Calculated properties

- Ba$_2$Ni$_2$Pt (P$\bar{3}$m1, trigonal): HISS volume 29.9 Å³ per atom
- SrBaTi$_2$N$_4$ (P4mm, tetragonal): PBEsol volume 14.9 Å³ per atom
- LiAgCdSiSe$_3$Te (P1, triclinic): r2SCAN volume 26.2 Å³ per atom
- SnMo$_2$CGe$_2$ (I$\bar{4}$m2, tetragonal): r2SCAN volume 19.4 Å³ per atom
- Pb$_2$CdO$_2$I$_2$ (C2/m, monoclinic): r²SCAN+rVV10 volume 25.4 Å³ per atom
- Ca$_2$Li$_3$Ga (Cm, monoclinic): PBEsol volume 24.0 Å³ per atom
- lanthanum indium oxide (LaInO$_3$) (R$\bar{3}$c, rhombohedral): PBEsol volume 13.9 Å³ per atom [experimental value: LaInO3 (Pnma): volume = 13.97 Å³/atom (295 K, diffraction)]
- HfPtZnCu (I$\bar{4}$m2, tetragonal): PET-MAD-S 1.6 (machine-learned potential) volume 15.3 Å³ per atom
- Sr$_4$Pt (P2/m, monoclinic): rev-vdW-DF2 volume 45.4 Å³ per atom
- GdY$_5$Ag$_4$Al$_2$ (I4/mmm, tetragonal): r2SCAN volume 23.8 Å³ per atom
- Nb$_2$IrCo$_5$ (Amm2, orthorhombic): HSE06 volume 12.1 Å³ per atom
- ZnTe (P6422), -1.6% uniaxial strain along [1-100]: PBEsol volume 24.9 Å³ per atom [experimental value: unstrained ZnTe (F-43m): volume = 28.22 Å³/atom (diffraction)]
- In2GaBSb2P2 (Pmm2): r2SCAN volume 24.4 Å³ per atom
- tin(IV) hydride (SnH$_4$) (C2/c, monoclinic), pressurized to 3 GPa: r²SCAN+D3(BJ)-ATM volume 11.4 Å³ per atom
- Nb$_3$AlC (Pm$\bar{3}$m, cubic): r2SCAN volume 15.8 Å³ per atom
- Ba2PdAuP2 (P-6m2), at 6 GPa: rev-vdW-DF2 volume 23.5 Å³ per atom